First-principles data

Formula, Space group, Case, Functional, Remark, Result, experiment
BaMg₁₂Au₆, #166, -, r2SCAN, -, magnetic moment per atom 0.00 μ_B/atom, -
(111)-oriented ordered RhIn₀.₇₅Ga₀.₂₅ surface, #123, -, r2SCAN, -, electron work function 4.52 eV, -
WAs2, C2/m, no spin, r²SCAN+rVV10, -, density 10.96 g/cm³; E_coh per atom 4.93 eV atom⁻¹; total DOS at the Fermi energy 0.338 per eV per atom, -
(021)-oriented Sr₂CdAs₂ surface, #36, -, r2SCAN, may be polar, specific surface energy 0.77 J m⁻², -
(100)-oriented ordered Cd₀.₈Zn₀.₂S surface, #119, -, r²SCAN+rVV10, -, specific surface energy 0.59 J m⁻², -
CsBiSiS4, P21/c, -, r²SCAN+rVV10, -, atomic volume 27.9 Å³ per atom, "volume 27.98 Å³/atom (153 K, diffraction)"
(010)-oriented Bi₂₄RuSb₇S₄₈ surface, #1, -, r²SCAN+rVV10, -, specific surface energy 0.32 J m⁻², -
(313̄)-oriented AgMg₂InS₄ surface, #8, -, r2SCAN, -, specific surface energy 0.56 J m⁻², -
NaCl-type strontium telluride, -, -, HSE06, -, computed direct gap Eg^dir 3.27 eV; computed Eg (with SOC) 2.15 eV, smallest direct gap 3.6 eV (optical spectroscopy)
copper(I) tetracyanoborate, #215, -, "r²SCAN, harmonic", -, "softest optical mode frequency at the Γ point (r2SCAN, negative for an unstable mode) 83 1/cm; r2SCAN maximum zone-center phonon frequency without the nonanalytic correction 2315 1/cm; softest cell-doubling zone-boundary phonon in r2SCAN (imaginary frequencies given as negative) 28 1/cm; wavenumber of the largest imaginary mode at the r²SCAN level (written as negative, 0 if absent) 0 1/cm; upper limit of the r2SCAN phonon spectrum 2315 1/cm; centre of gravity of the r²SCAN vibrational density of states 620 1/cm", -
dipotassium tetrathiomolybdate, #62, neutral vacant sulfur site (Vac_S), r2SCAN, -, total magnetic moment change ΔM upon vacancy formation 0.00 μ_B, -
Ba2F5, R-3m, -, HSE06, -, computed direct gap Eg^dir 3.25 eV, -
Cd₁₅InSe₁₆, #229, -, B3LYP, -, magnetic moment per atom 0.00 μ_B/atom, -
Mg₂₄Zn₇CrTe₃₂, #111, -, r²SCAN+rVV10, -, formation energy from the elements -0.87 eV atom⁻¹, -
Ti₆Nb₁₇MoO₃₆, #1, -, r²SCAN+U, the magnetic order is undecided, maximum local magnetic moment 0.80 μ_B; saturation magnetic polarisation Js 0.01 T; E(lowest non-FM order) − E(FM) 0.0 meV per magnetic atom, -
SrRuB, P4/nmm, -, r2SCAN, -, atomic volume 23.9 Å³ per atom, -